Calculated properties

CoCsCl₃ (P6₃/mmc, hexagonal), at 1 gigapascals by PBEsol → spin polarization near E_F -98.82 %, maximum local spin moment 2.406 μB [observed: CoCsCl3 (P63/mmc) at ambient pressure: ordered moment 3.11 μB (single crystal, for Co, neutron diffraction)]